Simulation summary

When CsRbO (space group Pnma) is calculated with DFT-HSE06, the calculated Eg^dir is 3.57 eV.

When Ag₃NiF₆ (space group P1̄) is calculated with r2SCAN+U (remark: the magnetic order is undecided), the highest magnetic moment on any atom is 1.67 μB, the saturation magnetic polarisation Js is 0.09 T and the E(lowest non-FM order) − E(FM) is 0.6 meV per magnetic atom.

We ran r2SCAN+D4 on HfNbTe (space group P4/nmm) and found that its energy above the lowest-energy combination of other phases is 27 meV per atom and its electronic DOS g(EF) is 0.72 per eV per atom.

We ran DFT-HSE06 on CaPoF₆ (space group P1̄) and found that its calculated electronic band gap is 6.2 eV.

We ran DFT-r2SCAN on MnVO₃ (space group Cc) and found that its net spin moment is 1.2 μ_B/atom.

When Cs₃CoF₆ (space group Fm3̄m) is calculated with DFT-r2SCAN, the heat of formation is -2.7 eV/atom.

We ran r2SCAN+U on Mn2Fe3F15 (space group C2) and found that its maximum spin polarization of the current over all directions is 0.0 %, its maximal altermagnetic spin-splitting energy is 0.00 eV, its average AM spin splitting is 0.000 eV and its altermagnetic (AM) stabilisation energy ΔE = min(E_non-AM) − min(EAM) is -5.0 meV per magnetic atom.

We ran PBEsol against the same mixture on Al₃B₂P₃O₁₂(PO₄)₂ (space group I4̄) (compare: mixture) and found that its PBEsol decomposition energy ΔE_decomp (compound minus competing-phase mixture) is 23 meV per atom.

We ran DFT-HSE06 on CsCu₅Se₃ (space group Pmma) and found that its calculated electronic band gap is 1.0 eV. Experimentally, CsCu5Se3 (Pmma) has a band gap of 1.4 eV (optical absorption).

We ran r2SCAN+U on MgCoO₂ (space group P2₁/m) and found that its heat of formation is -2.1 eV/atom.

When Tl2HfF6 (space group P-3m1) is calculated with r2SCAN+rVV10, the heat of formation is -3.2 eV/atom.

We ran DFT-r2SCAN on Gd₂MgGe₂ (space group P4/mbm) and found that its D_calc is 7.00 g/cm³, its cohesive energy (E_coh) is 4.34 eV/atom and its electronic DOS g(EF) is 0.25 per eV per atom.

We ran r2SCAN+rVV10 on RbMoI₄ (space group P2₁/m) and found that its mean atomic volume is 43 Å³/atom.

When Ti₂ZnIn (space group Fm3̄m) is calculated with DFT-r2SCAN, the heat of formation is -0.1 eV/atom.

When K2Co4As2Cl (space group Cmmm) is calculated with r2SCAN+rVV10, the heat of formation is -0.6 eV/atom.

We ran DFT-PBE on Ta₅Fe₃Os₂Sb₅ (space group Imm2) and found that its D_calc is 12.22 g/cm³, its energy above the lowest-energy combination of other phases is 20 meV per atom and its cohesive energy (E_coh) is 5.95 eV/atom.